GFN1-xTB (tight binding) gives Ga4NP2As (P-4m2) a volume per atom of 20.3 A^3/atom.
SevenNet-0 (machine-learned potential) predicts that Y4GaN5 (Immm) (remark: without LO-TO splitting) has a top zone-centre optical mode of 548 cm⁻¹.
DFT (r2SCAN) gives Ag3PSe4 (Pmn21) an a of 7.958 Å, a unit-cell parameter b of 7.342 Å, a unit-cell parameter c of 6.675 Å, a volumetric mass density of 5.709 g/cm³ and a mean nearest-neighbour (NN) spacing of 2.375 Å.
DFT (r2SCAN) predicts that LaNaOS (P4/nmm) has a lowest q = 0 optical phonon frequency ν_opt (minus sign if imaginary) of 56.07 cm⁻¹, a relative permittivity ε_r (electronic contribution, averaged over directions) of 4.505, a directionally averaged long-wavelength refractive index of 2.122 and a Δn (n_e − n_o) of -0.101.
DFT-PBEsol predicts that CaLaCu (Cmcm) has a volume per atom of 29.2 A^3/atom.
vdW-DF3-opt2 gives Cd3SeTe2 (Pmm2) (remark: doubtful: it includes the strain energy of another functional's geometry) a heat of formation of -0.43 eV/atom.
hybrid DFT (HSE06) predicts that ordered Sc0.625In0.375N (Pmmm) has a heat of formation of -1.17 eV/atom.
PBEsol+D3(BJ) gives H5NI2 (Imm2) (remark: without LO-TO splitting) a top zone-centre optical mode of 3054 cm⁻¹.
WC predicts that LaPtCu2 (R3m) (at the lattice parameters of LaNiCu2) has an average DOS within approximately ±0.2 eV of the Fermi level of 0.424 states/eV per atom and a mean Fermi velocity ⟨v_F⟩ of 4.608 10⁵ m/s.
r2SCAN+D3(BJ)-ATM gives SrCaAlNbO6 (F-43m) a harmonic mean of the directional hole effective masses of 1.155 mₑ and a highest Γ-point phonon frequency of the simulation cell of 884.5 cm⁻¹.
DFT (LDA) gives CsHgInI6 (P312) a K_0 of 13 GPa.
DFT (LDA) predicts that HfIrCoAl (F-43m) (remark: doubtful: the smearing may have much effect on the result) has a net spin moment of 0.13 μB/atom.
HSE06+D3 predicts that BiSeBr (P21/m) (strained +1.12% in shear between [010] and [100]) (remark: without LO-TO splitting) has a top zone-centre optical mode of 185 cm⁻¹. In experiments on BiSeBr (Pnma), the highest zone-centre phonon is 180 cm⁻¹ (film, Raman).
DFT-PBEsol predicts that CaPtCu2 (R3m) (on the lattice of CaNiCu2) has a computed band-gap energy of 0.00 eV.
DFT-PBEsol gives Hg4CdSe4Te (Imm2) a Voigt–Reuss–Hill shear modulus of 14.05 GPa, a polycrystalline Young's modulus (Hill) of 38.48 GPa, a VRH Poisson's ratio of 0.370, a speed of sound (longitudinal, polycrystalline) of 2.997 km s⁻¹, a v_t (polycrystal) of 1.363 km s⁻¹ and a θ_D from the mean sound velocity of 147.5 K.
DFT-PBEsol predicts that Au3Al2GaSe6 (C2/m) has a volume per atom of 22.8 A^3/atom.
WC predicts that GaAl2P3 (C222) has a volume per atom of 20.5 A^3/atom.
r2SCAN+rVV10 gives Na2PbGeTeSe3 (Cm) a heat of formation of -0.76 eV/atom.
r2SCAN+SOC gives ordered Ta0.5Nb2.5Ru (I4/mmm) a computed band-gap energy of 0.00 eV.
hybrid DFT (HSE06) gives Ni4Au (R-3m) (at 4 GPa) (remark: doubtful: the cell isn't fully relaxed) a volume per atom of 12.6 A^3/atom.
PET-OMat-S (machine-learned potential) gives HfMgAl2 (P4/mmm) an elastic modulus C44 of 72.70 GPa, a VRH Poisson's ratio of 0.208, a speed of sound (longitudinal, polycrystalline) of 5.463 km s⁻¹, a v_t (polycrystal) of 3.318 km s⁻¹ and a θ_D from the mean sound velocity of 415.1 K.
DFT (r2SCAN) gives B5P2AsBi2 (C2) (under 5 GPa pressure) a computed direct band gap of 1.684 eV.
r2SCAN+D3(BJ)-ATM predicts that FrGaO2 (I-42d) (-3.6% biaxial strain parallel to (001), zero out-of-plane strain) (remark: without LO-TO splitting) has a top zone-centre optical mode of 883 cm⁻¹.
DFT-PBEsol predicts that Ca2SeF2 (Fmmm) has a volume per atom of 17.1 A^3/atom.